DFT results

Within r2SCAN, a Ta_Nb center in NbMoC2 (P-3m1) (11.1% Ta doping) is found to have a lattice constant a of 3.021 Å, a unit-cell edge length c of 5.649 Å, an avg. dopant–NN distance (6 neighbors) of 2.263 Å and a ΔV_atom/V_atom of 0.002 %. Within PBEsol, a Fe_Cu center in fcc Cu (1 out of 27) is found to have a lattice constant a of 3.555 Å, an avg. dopant–NN distance (12 neighbors) of 2.500 Å and a ΔV_atom/V_atom of -0.274 %. Within PBE, Sn substituting for Bi in Rb2Sc2Bi2S (I4/mmm) (1 in 10) is found to have a lattice constant a of 5.029 Å, a unit-cell edge length c of 18.86 Å, an avg. dopant–NN distance (4 neighbors) of 3.075 Å and a ΔV_atom/V_atom of 0.339 %. Within LDA, CsAlO2 (Fd-3m) is found to have a lattice constant a of 8.046 Å. In experiments on it, a = 8.098 Å (diffraction). Within PBE, Ta3VO10 (Amm2) is found to have a lattice constant a of 7.093 Å, a b of 7.071 Å and a unit-cell edge length c of 9.359 Å. An In_Ni center in Ni (Fm-3m) (12.5% In doping) was studied in LDA, where its lattice constant a equals 3.534 Å, its avg. dopant–NN distance (12 neighbors) equals 2.499 Å and its ΔV_atom/V_atom equals 9.999 %. A Cl_Se center in CuFeOSe (P3m1) (25% Cl doping) was studied in PBE (remark: not the ground state), where its lattice constant a equals 3.450 Å, its unit-cell edge length c equals 6.063 Å, its avg. dopant–NN distance (4 neighbors) equals 2.560 Å and its ΔV_atom/V_atom equals -0.721 %. A Zn_Si center (next to 2 Co, 3 Ni, 1 Pt and 2 Si) in CoPtNi2Si4 (P21/m) (12.5% Zn doping) was studied in PBEsol, where its lattice constant a equals 7.934 Å, its b equals 3.218 Å, its unit-cell edge length c equals 7.953 Å, its avg. dopant–NN distance (8 neighbors) equals 2.530 Å and its ΔV_atom/V_atom equals 0.524 %. TaVO5 (P2/m) was studied in r2SCAN, where its lattice constant a equals 5.138 Å, its b equals 3.416 Å, its unit-cell edge length c equals 12.16 Å, its calculated density equals 4.856 g/cm^3, its average distance from each atom to its closest neighbor equals 1.785 Å and its cell angle beta (conventional cell) equals 91.66 °. Within PBE, W3MoSi8 (C2/m) is found to have a lattice constant a of 9.095 Å, a b of 9.127 Å and a unit-cell edge length c of 4.547 Å. Within LDA, cubic perovskite SrTiO3 is found to have a lattice constant a of 3.862 Å, a calculated density of 5.291 g/cm^3, an average distance from each atom to its closest neighbor of 2.091 Å and an average nearest-neighbor distance around Ti (CN = 6) of 1.931 Å. Measurements on it find a = 3.904 Å (cubic perovskite) and a density of 5.13 g/cm³ (synthetic). Within PBEsol, Cs2PtH6 (Fm-3m) is found to have a lattice constant a of 8.835 Å, a calculated density of 4.497 g/cm^3, an average distance from each atom to its closest neighbor of 1.984 Å and a minimum atomic pair distance r_min of 1.644 Å. In the lab, it shows a = 8.95 Å. Within r2SCAN, a B_C center (site 7 of 7) in Si8C7Ge (Pm) (14.3% B doping) is found to have a lattice constant a of 5.655 Å, a b of 3.108 Å, a unit-cell edge length c of 10.76 Å, an avg. dopant–NN distance (4 neighbors) of 2.004 Å and a ΔV_atom/V_atom of 2.497 %. Within r2SCAN, a Fe_Co center in RuCoAl2 (R-3m) (1 out of 8) is found to have a lattice constant a of 4.127 Å, a unit-cell edge length c of 20.20 Å, an avg. dopant–NN distance (14 neighbors) of 2.701 Å and a ΔV_atom/V_atom of 0.642 %. GeSi7 (P1) was studied in PBEsol, where its lattice constant a equals 3.863 Å, its b equals 6.679 Å and its unit-cell edge length c equals 6.680 Å. BiSbSeTe2 (C2/m) was studied in PBE+D3(BJ), where its lattice constant a equals 19.82 Å, its b equals 4.244 Å, its unit-cell edge length c equals 7.366 Å, its calculated density equals 7.181 g/cm^3, its average distance from each atom to its closest neighbor equals 3.003 Å and its cell angle beta (conventional cell) equals 97.06 °.